DFT results

Q: What does GGA-PBEsol give for InSeS (P21/c)?
A: The volume per atom is 25 Å³/atom.

Q: What does GGA-PBEsol give for Na2ZnSiTe4 (I-4) (remark: doubtful: it relaxed to a cell whose proportions differ from the given one's by over 8%)?
A: The volume per atom is 32 Å³/atom.

Task: estimate the HSE result for W3In (P4/mmm).
Answer: calculated band gap Eg 0.0 eV

Q: What does MACE-MPA-0 (machine-learned potential) give for Nb4W2CoAl (R-3m) (remark: without LO-TO splitting)?
A: The highest optical phonon frequency at Γ is 319 cm-1.

Q: What does r²SCAN give for Ta7Mo (P4/mmm) (biaxial ε∥ = +2%, (001) plane)?
A: The density of states N(E) averaged over approximately EF ± 0.2 eV is 1.194 states/eV per atom and the average in-plane normal stress (+ tensile, − compressive) is 4.698 GPa.

Task: estimate the HSE result for α-tellurium dioxide (P41212).
Answer: calculated direct band gap 4.212 eV
Experimentally, it has a smallest direct gap of 3.79 eV (alpha-TeO2 (paratellurite), powder, diffuse reflectance spectroscopy).

Task: estimate the PET-OMAD-S (machine-learned potential) result for MgAuCl3 (R-3).
Answer: stiffness matrix element C11 36.05 GPa, stiffness matrix element C12 46.11 GPa, stiffness matrix element C13 -2.18 GPa, stiffness matrix element C33 31.17 GPa and stiffness matrix element C44 2.08 GPa

Task: estimate the GGA-PBEsol result for Ba2CuO3 (Immm) (biaxial ε∥ = +2.4%, (001) plane).
Answer: density of states N(E) averaged over approximately EF ± 0.2 eV 0.117 states/eV per atom, strain energy per atom 8.123 meV atom⁻¹ and average in-plane normal stress (+ tensile, − compressive) 3.308 GPa

Q: What does r²SCAN give for Mn4Co3Pt (P4/mmm)?
A: The bulk modulus B0 is 195 GPa.

Q: What does PET-OMat-S (machine-learned potential) give for CrNbCN (P4/mmm)?
A: The volume per atom is 10 Å³/atom.

Q: What does GGA-PBEsol give for barium zincate (BaZnO2) (P3121) (uniaxial strain ε = +1% along [0001])?
A: The volume per atom is 17 Å³/atom.
Experiment gives unstrained BaZnO2 (P3121) a volume of 16.84 Å³/atom (diffraction).

Q: What does HSE06+D3 give for gold(III) chloride (AuCl3) (P21/c)?
A: The volume per atom is 29 Å³/atom.
Experimentally, it has a volume of 26.81 Å³/atom (diffraction).

Task: estimate the optB86b-vdW result for C6H10N2O4 (Ibam).
Answer: calculated band gap Eg 1.5 eV

Task: estimate the GGA-PBEsol result for KTlMnSnI6 (R3).
Answer: volume per atom 39 Å³/atom

Q: What does r²SCAN give for TaMoCo8Al2 (P3m1) (remark: doubtful)?
A: The stiffness matrix element C44 is 22.53 GPa, the Poisson's ratio (Hill) is 0.411, the longitudinal sound speed in the polycrystalline material is 5.021 km s⁻¹, the vt (polycrystal) is 1.951 km s⁻¹ and the ΘD (elastic) is 285.4 K.

Q: What does WC give for MgTiH6 (R-3)?
A: The E_f is 0.1 eV/atom.

Q: What does MS-B86bl give for Nb3IrPdIn3 (P-6) (remark: doubtful: it includes the strain energy of another functional's geometry)?
A: The E_f is -0.2 eV/atom.

Q: What does r²SCAN give for UPTe (I4/mmm)?
A: The density of states N(E) averaged over approximately EF ± 0.2 eV is 0.872 states/eV per atom, the spin polarization near the Fermi level is 69.97 % and the largest atomic spin magnetic moment is 2.085 μ_B.
In experiments on it, the ordered moment is 1.4 μB (UGeTe type, for U).

Task: estimate the sX-LDA result for AuCu (Pm-3m).
Answer: calculated band gap Eg 0.0 eV

Task: estimate the OFR2 result for SnSiO4 (Pmma).
Answer: energy relative to the F-43m ordering 28.33 meV atom⁻¹

Task: estimate the HSE result for WNb3S7Te (Pm) (biaxial ε∥ = +2.4%, (001) plane).
Answer: calculated band gap Eg 0.0 eV

Q: What does AM05 give for Sn2Si2SbPAs2 (C2)?
A: The density of states N(E) averaged over approximately EF ± 0.2 eV is 0.174 states/eV per atom.

Task: estimate the PET-OMat-S (machine-learned potential) result for ScAl5B2N8 (P3m1) (remark: without LO-TO splitting).
Answer: highest optical phonon frequency at Γ 1130 cm-1

Task: estimate the PET-MAD-S 1.6 (machine-learned potential) result for Mg2Ge2BiSb3 (C2).
Answer: bulk modulus B0 40 GPa

Q: What does r²SCAN give for Ni4CuAgIn6 (P2/m) (+0.8% uniaxial strain along [100])?
A: The first-shell In bond distance (max.) is 3.216 angstrom and the mean ε_trans is -0.228 %.

Q: What does LDA give for La2Pt3In3 (Amm2)?
A: The E_f is -0.7 eV/atom.

Q: What does r²SCAN give for Sc2MnCuSi4 (Amm2) (biaxial ε∥ = +1.2%, (001) plane)?
A: The lattice parameter along the a axis is 6.250 angstrom, the lattice parameter b is 3.971 angstrom, the unit cell dimension c is 9.450 angstrom, the mass per unit volume is 4.542 g/cm3, the mean NN distance is 2.476 angstrom and the shortest Si–neighbor distance in the first coordination shell is 2.371 angstrom.

Task: estimate the GGA-PBEsol result for AgIn4 (R-3m) (remark: without LO-TO splitting).
Answer: highest optical phonon frequency at Γ 135 cm-1

Q: What does SevenNet-l3i5 (machine-learned potential) give for LaPt4CuGa2 (C2/m) (biaxial ε∥ = -0.75%, (001) plane)?
A: The strain energy per atom is 1.298 meV atom⁻¹ and the average in-plane normal stress (+ tensile, − compressive) is -1.604 GPa.

Task: estimate the HSE result for Cs2Sn2O5 (C2/m).
Answer: calculated band gap Eg 3.1 eV

Q: What does MACE-MPA-0 (machine-learned potential) give for Co2Cu5Al (R-3m)?
A: The stiffness matrix element C44 is 52.26 GPa, the Poisson's ratio (Hill) is 0.317, the longitudinal sound speed in the polycrystalline material is 5.244 km s⁻¹, the vt (polycrystal) is 2.712 km s⁻¹ and the ΘD (elastic) is 393.6 K.

Task: estimate the SevenNet-0 (machine-learned potential) result for LaCuO3 (Pm-3m).
Answer: volume per atom 12 Å³/atom
Experiment gives LaCuO3 (P4/mmm) a volume of 11.59 Å³/atom (diffraction).